Calculated properties

Crystal; Symmetry; experiment; Method; Result
zinc sulfate; Cmcm; -; HSE06; calculated min. direct gap 6.41 eV
PdTiS2; P3m1; -; HSE06; calculated min. direct gap 0.65 eV
CaSnSiS4; Pnma; -; HSE06; calculated min. direct gap 2.77 eV
Rb3ReN3; C2/m; -; HSE06; calculated min. direct gap 2.52 eV
aluminum thiophosphate; P222; -; HSE06; calculated min. direct gap 3.73 eV
PtHfSe2S2; P2/m; -; HSE06; calculated min. direct gap 1.57 eV
potassium hexafluoronickelate(IV); Fm-3m; -; HSE06; calculated min. direct gap 4.59 eV
metaboric acid; R3; -; HSE06; calculated min. direct gap 8.66 eV
YSeCl; Pnma; -; HSE06; calculated min. direct gap 3.89 eV
chromium triiodide; P6_3/mcm; CrI3 (C2/m): optical gap 1.14 eV (single crystal, 300 K, transmittance and reflectance); HSE06; calculated min. direct gap 1.90 eV
Tl2MgSe4; I-4; -; HSE06; calculated min. direct gap 1.32 eV
BaGeP2; I-42d; -; HSE06; calculated min. direct gap 1.44 eV
tin tungstate; C2/c; SnWO4 (β, P213): optical gap 2.91 eV (powder, microcubes); HSE06; "calculated min. direct gap 3.81 eV; volumetric mass density 6.56 g/cc; formation energy ΔEcp relative to the most competing phases 64 meV atom⁻¹"
AgScS2; P-3m1; -; r2SCAN+rVV10; calculated min. direct gap 1.86 eV
Na4O(O2); P2/m; -; HSE06; calculated min. direct gap 3.22 eV
tungsten dichloride dioxide; Pmc2_1; WO2Cl2 (Cc): band gap 2.8 eV (UV-vis diffuse reflectance); HSE06; calculated min. direct gap 3.27 eV
mercury(I) perrhenate; R-3; -; r2SCAN+rVV10; calculated min. direct gap 3.95 eV
KCu2TaSe4; Ama2; -; HSE06; calculated min. direct gap 2.51 eV
BaAg2O4; I4_1/a; -; HSE06; "calculated min. direct gap 2.57 eV; volumetric mass density 6.58 g/cc"
potassium tetracyanothallate(III); I4_1/a; -; HSE06; calculated min. direct gap 7.28 eV
Ba2RuH6; Fm-3m; -; HSE06; calculated min. direct gap 3.43 eV
Ba3TaAs3O; Pnma; -; HSE06; calculated min. direct gap 1.68 eV
YOBr; P4/nmm; -; HSE06; calculated min. direct gap 5.61 eV
GeAsP; Cmc2_1; -; HSE06; calculated min. direct gap 2.24 eV